Simulation summary

- GeIn2S2Te2 (space group I-4m2), on the lattice of GeBi2S2Te2: GGA-PBEsol average nearest-neighbour interatomic distance 2.768 Å, mean bond length between the In site and its 6 nearest neighbours 2.908 Å
- Al2AsSb (space group R3m), +2.4% shear strain between [0001] and [1-100]: PET-OMat-S (machine-learned potential) lowest optical-branch frequency at the BZ center (negative for an imaginary mode) 58.15 1/cm
- GeSiO4 (space group P2_1), -3.6% biaxial strain in the (100) plane: GGA-PBE a 5.099 Å, lattice parameter b 4.916 Å, c 6.878 Å, volumetric mass density 3.173 g/cm³
- Zr3Co8Al (space group R3m): GGA-PBE computed Eg 0.00 eV
- B1 NbC: LDA bulk elastic modulus 335 GPa [experiment: bulk modulus 311 GPa (NaCl type)]
- Ga (space group I-43d), +0.8% uniaxial strain along [111]: r²SCAN N(E) within ~0.2 eV of EF 0.375 states/eV per atom, energy relative to the unstrained structure -0.192 meV atom⁻¹, σ_uniaxial (tensile > 0) 0.317 GPa
- PbSnSeTe (space group P4/mmm): GGA-PBEsol (remark: doubtful: it includes the strain energy of another functional's geometry) E_form -0.35 eV atom⁻¹
- ZnSiO3 (space group C2/m): GGA-PBEsol V/N 9.5 Å^3/atom [experiment: ZnSiO3 (C2/c): volume 11.05 Å³/atom (diffraction)]
- Hg2SeS (space group P-4m2), -1.2% biaxial strain in the (100) plane: Stillinger-Weber (force field) (remark: without LO-TO splitting) highest Γ-point phonon frequency 342 1/cm
- Zr2CH (space group R-3m): r²SCAN N(E) within ~0.2 eV of EF 0.474 states/eV per atom, mean carrier speed at the Fermi energy 4.460 10⁵ m/s
- TiCd (space group P4/nmm), on the lattice of TiAg: r²SCAN N(E) within ~0.2 eV of EF 0.754 states/eV per atom
- SnGeSi2O8 (space group Pm), -0.75% biaxial strain in the (001) plane: SevenNet-l3i5+D3(BJ) (machine-learned potential) V/N 9.3 Å^3/atom